First-principles data

GaIn3As4 (space group P2/m), external pressure of 1.5 GPa by HSE => mean density of states in a window of roughly ±0.2 eV centred on EF 0.269 states/eV per atom
Hf2CSb (space group P6_3/mmc) by r²SCAN => mean density of states in a window of roughly ±0.2 eV centred on EF 0.442 states/eV per atom
ZrTiCo2Cu2In2 (space group P-4m2), -0.8% biaxial strain parallel to (110) by r²SCAN => mean density of states in a window of roughly ±0.2 eV centred on EF 0.876 states/eV per atom, energy difference ΔE with respect to the unstrained lattice 1.030 meV atom⁻¹, ⟨σ∥⟩ (tension positive) -1.319 GPa
PdZn3 (space group I4/mmm) by r²SCAN => mean density of states in a window of roughly ±0.2 eV centred on EF 0.200 states/eV per atom, ⟨vF⟩ 10.78 10⁵ m/s, polarization-averaged intraband plasma energy 7.199 eV, ωp (basal plane) 7.940 eV, c-axis Drude plasma frequency 5.421 eV, orientationally averaged ρλ figure of merit 11.09 10⁻¹⁶ Ω m²
LuGeTe (space group P4/nmm), on the lattice of ScGeTe by TM => mean density of states in a window of roughly ±0.2 eV centred on EF 0.439 states/eV per atom
RbSrMg4 (space group F-43m), cell parameters taken from BaSrMg4 by SCAN (remark: doubtful) => mean density of states in a window of roughly ±0.2 eV centred on EF 0.783 states/eV per atom
nickel disilicide (NiSi2) (space group Fm-3m) by GAM => mean density of states in a window of roughly ±0.2 eV centred on EF 0.298 states/eV per atom, ⟨vF⟩ 6.659 10⁵ m/s, polarization-averaged intraband plasma energy 5.568 eV, orientationally averaged ρλ figure of merit 12.43 10⁻¹⁶ Ω m²; vs experiment: plasma energy = 4.6 eV (Drude fit to optical constants)
NbIrCo (space group P63/mmc), at 12 GPa by TM => mean density of states in a window of roughly ±0.2 eV centred on EF 0.731 states/eV per atom
Zr6CoSe2 (space group P-62m) by HSE => mean density of states in a window of roughly ±0.2 eV centred on EF 0.425 states/eV per atom
CaCuPtSi2 (space group I-4m2) by HSE12 => mean density of states in a window of roughly ±0.2 eV centred on EF 0.325 states/eV per atom
Ta2In (space group I4/mmm) by HSE => mean density of states in a window of roughly ±0.2 eV centred on EF 0.519 states/eV per atom, ⟨vF⟩ 5.357 10⁵ m/s
TaPtCu4 (space group F-43m) by LDA => mean density of states in a window of roughly ±0.2 eV centred on EF 0.546 states/eV per atom